Within r2SCAN, a neutral vacancy on the Zn sublattice in La-Pd-Zn compound La5Pd5Zn2 (C2/m) (36-atom simulation cell, with respect to the elemental phases) is found to have a defect formation energy of 0.8 eV.
the Mn-Co-Ga compound MnCo5Ga4 (P4/mmm) was studied in HSE06, where its magnetic moment per atom equals 0.8 μ_B/atom.
Within PBEsol, LaCN2F(100) (Cmcm) (film 5.8 angstroms in thickness) is found to have a surface energy per unit area of 0.8 J m-2.
Within HISS, Cd5SeTe4 (Imm2) is found to have an electron effective mass m* of 0.11 m₀.
The (001) surface of Ag-In-Sn compound AgInSn3 (C2/m) (film 11.6 angstroms in thickness) was studied in HISS, where its computed bandgap equals 0.0 eV.
The (110) surface of W-Mo compound W4Mo3 (C2/m) (film 13.0 angstroms in thickness) was studied in r2SCAN, where its surface energy per unit area equals 3.6 J m-2.
Within HSE06, Ti2MoGe2Si4(001) (C222) (film 13.1 angstroms in thickness) is found to have a WF of 3.7 eV.
Within LDA, the (110) surface of Zn-Al compound Zn3Al (P4/mmm) (film 7.8 angstroms in thickness) is found to have a density of electronic states g(E) within roughly 0.2 eV on either side of the Fermi level of 0.400 states/eV per atom.
Within HSE12s, the La-Pt-Zn compound La3Pt8Zn (Cm) is found to have a density of electronic states g(E) within roughly 0.4 eV on either side of the Fermi level of 0.380 states/eV per atom.
ordered In0.5Ga0.5As0.625Sb0.375 (Amm2) was studied in HSE06, where its computed largest gap near E_F equals 0.262 eV and its computed ε(lowest unoccupied) − ε(highest occupied) equals 0.262 eV.
Within HSE06, fergusonite LuNbO4 (C2/c) is found to have a formation enthalpy of -3.3 eV per atom.
Within BEEF-vdW, the (110) surface of Mo-Rh-Pt compound MoRhPt (I4mm) (film 7.7 angstroms in thickness) (remark: doubtful: it includes the strain energy of another functional's geometry) is found to have a surface energy per unit area of 2.5 J m-2.
Measurements on Ba2MnS3 (Pnma) find an ordered moment of 3.38 μB (orthorhombic Pnma, single crystal, for Mn, 4 K, single-crystal neutron diffraction). Ba2MnS3 (Pnma) was studied in r2SCAN (remark: not the ground state), where its largest local magnetic moment (spin contribution) equals 4.296 μB.
Cd substituting for Bi (5-fold site) in Ba2SrPd4Bi3 (C222) (1 in 9) was studied in PET-OMAD-S (machine-learned potential), where its energy of substitution equals 0.7 eV.
Within WC, GaAlBAs3(010) (Cm) (film 9.4 angstroms in thickness) is found to have an E_vac − E_VBM of 5.0 eV.
A neutral vacancy on the Al sublattice in ordered Hf2Ga0.5Al0.5N (P-6m2) (calculated in a cell of 32 atoms) was studied in r2SCAN, where its mean radial shift ⟨Δr⟩ of the defect's first neighbours (negative if inward) equals -0.015 Å and its largest displacement of a host atom equals 0.062 Å.
CaMgF4 (calcium magnesium fluoride) (I41md) was studied in PET-OMat-S+D3(BJ) (machine-learned potential), where its mean atomic volume equals 14 Å^3/atom.
A substitutional Ga impurity at the Zn site (next to 4 Ru and 8 Zn) in Ru-Ag-Zn compound RuAg2Zn5 (C2/m) (substitution level 1/20) was studied in PBEsol (remark: doubtful: the average over energy may be far from the value at the Fermi level itself, and can even change the other way), where its density of electronic states g(E) within roughly 0.4 eV on either side of the Fermi level equals 0.371 states/eV per atom.
Within PBEsol, ordered In1.5Ga0.5SbBi (C2) is found to have a formation enthalpy of 0.0 eV per atom.
Within r2SCAN, the (110) surface of Cr-Fe-Co-Ga compound CrFeCoGa (F-43m) (film 4.0 angstroms in thickness) (remark: doubtful) is found to have a WF of 4.5 eV.
Ba3SrTaNbO9 (P3m1) was studied in r2SCAN+rVV10, where its mean atomic volume equals 15 Å^3/atom.
YSc2RhAl3Si2 (Amm2) was studied in HSE06, where its density of electronic states g(E) within roughly 0.4 eV on either side of the Fermi level equals 0.249 states/eV per atom.
Within r2SCAN+rVV10, a neutral vacancy on the Ga sublattice (next to 3 As and 1 Sb) in ordered GaP0.25As0.5Sb0.25 (Pm) (32-atom simulation cell, with respect to the elemental phases) (remark: doubtful: it includes the strain energy of another functional's geometry) is found to have a defect formation energy of 2.5 eV.
Within PBEsol, a neutral Te antisite on the In site (next to 3 S and 3 Te) in ordered In0.5Ga0.5S0.25Te0.75 (R3m) (calculated in a cell of 32 atoms) is found to have a density of electronic states g(E) within roughly 0.4 eV on either side of the Fermi level of 0.405 states/eV per atom.
The (10-10) surface of Co4Pd (P-3m1) (8.8 Å film) was studied in r2SCAN, where its WF equals 4.8 eV.
Within r2SCAN, a neutral O interstitial in ordered CuIn0.75Al0.25O2 (C2/m) (calculated in a cell of 32 atoms) is found to have a computed largest gap near E_F of 0.433 eV and a computed ε(lowest unoccupied) − ε(highest occupied) of 0.433 eV.
A (010) thin film of MnB4 (manganese boride) (t ≈ 11 Å, outermost B atoms replaced with C) was studied in HISS, where its computed bandgap equals 0.0 eV.
A substitutional Bi impurity at the Ta site in NiTa2O6 (nickel tantalum oxide) (P42/mnm) (substitution level 1/8) was studied in LDA (remark: doubtful: it includes the strain energy of another functional's geometry), where its energy of substitution equals 8.6 eV.
Within r2SCAN, ordered CdSn0.75Ge0.25As2 (C2) is found to have an average distance from Sn to its 4 nearest neighbors of 2.620 Å and an average distance from Ge to its 4 nearest neighbors of 2.468 Å.
Within r2SCAN, a neutral Ta antisite on the Nb site (site 2 of 3) in Ta-Nb compound TaNb6 (I4/mmm) (calculated in a cell of 35 atoms) is found to have a density of electronic states g(E) within roughly 0.4 eV on either side of the Fermi level of 1.360 states/eV per atom.
When undoped MgCu2SiS4 (Pmn21) is measured, the band gap is 3.2 eV (powder, UV/Vis/NIR diffuse reflectance). Within HSE06, Sb substituting for Si in MgCu2SiS4 (I-42m) (1 in 4) is found to have a computed largest gap near E_F of 1.299 eV and a computed ε(lowest unoccupied) − ε(highest occupied) of 0.000 eV.
The (11-20) surface of CrAlF6 (chromium aluminum fluoride) (R-3) (film 5.0 angstroms in thickness) was studied in PBEsol, where its computed bandgap equals 0.9 eV.